Calculated properties

crystal, space group, case, functional, remark, result, lab value
orthorhombic ZrMnNi2, "Amm2, No. 38", -, AM05, doubtful: it includes the strain energy of another functional's geometry, E_f -0.1 eV atom⁻¹, -
cubic CaCl2, "Fm-3m, No. 225", -, AM05, -, ε(0) 11, "CaCl2 (deformed rutile, Pnnm): static permittivity 10.5"
cubic WO3, "Pm-3m, No. 221", +0.8% biaxial strain in the (001) plane, PET-OMat-S (machine-learned potential), -, "energy relative to the unstrained structure 3.457 meV atom⁻¹; average in-plane normal stress (+ tensile, − compressive) 4.738 GPa", -
tetragonal Ti2PdZn, "P4/mmm, No. 123", -1% biaxial strain in the (001) plane, PET-OMAD-S (machine-learned potential), doubtful: it relaxed to a cell whose proportions differ from the given one's by over 8%, lowest optical-branch frequency at the BZ center (negative for an imaginary mode) 128.1 cm-1, -
L11 CuPt, "R-3m, No. 166", on the lattice of NiPt, DFT-LDA, -, calculated energy gap 0.0 eV, -
Mo2S3Se, -, "sheet, +2.4% biaxial strain in its plane", DFT (r2SCAN), -, ⟨d_NN⟩ 2.442 Å; thickness d from the bottommost to the topmost atom 3.211 Å; minimum first-shell distance around Se 2.543 Å; longest Se–X distance (X = first-shell neighbor) 2.550 Å, -
β-TaNO, "P2_1/c, No. 14", -, SevenNet-l3i5 (machine-learned potential), -, V/N 11 Å³ per atom, volume 10.76 Å³/atom (diffraction)
trigonal ordered MoSSe0.5Te0.5, "P3m1, No. 156", +1% biaxial strain in the (0001) plane, PBE0, -, calculated energy gap 1.3 eV, -
Zr2NiZnGe2, Immm, -1.6% biaxial strain in the (010) plane, DFT (PBEsol), -, V/N 16 Å³ per atom, -
tetragonal ordered Al0.5Ga0.5N, "P4/mmm, No. 123", -, HSE06@PBE, -, calculated min. direct gap 3.447 eV, -
monoclinic SnGe4Si7, "Cm, No. 8", "+2.25% uniaxial strain along [010], other dimensions held", DFT-LDA, -, calculated min. direct gap 0.379 eV, -
cubic ordered AlAs0.75P0.25, "P-43m, No. 215", -, DFT (PBEsol), without LO-TO splitting, highest Γ-point phonon frequency 396 cm-1, -
hexagonal TiSeTe, "P6_3mc, No. 186", on the lattice of MoSeTe, PBE+D3(BJ), -, ⟨d_NN⟩ 2.593 Å; average distance from the Ti site to its 6 nearest neighbors 2.640 Å, -
monoclinic NaCrO2, "C2/m, No. 12", -, PET-OMat-S (machine-learned potential), doubtful, bulk modulus B 121 GPa, -
trigonal Ge2As2Te5, "P-3m1, No. 164", -, optB86b-vdW, "doubtful: the k-points may have missed a band edge, or a crossing of bands", calculated energy gap 0.3 eV, -
SnGe2O6, C2/c, -, DFT (r2SCAN), without LO-TO splitting, highest Γ-point phonon frequency 984 cm-1, -